Simulation summary

## niobium pentaiodide (NbI$_5$) (P$\bar{1}$)
revTPSS results
mean atomic volume: 41.6 Å³ per atom
experiment: volume = 37.95 Å³/atom (diffraction)

## K3 Na1 Se8 Sn3 (P4/nbm)
r2SCAN results
mean atomic volume: 31.1 Å³ per atom

## perovskite neodymium scandate
AM05 results
mean atomic volume: 12.8 Å³ per atom
experiment: volume = 12.91 Å³/atom (diffraction)

## Cu2 Sc1 (I4/mmm)
r2SCAN results
mean atomic volume: 14.9 Å³ per atom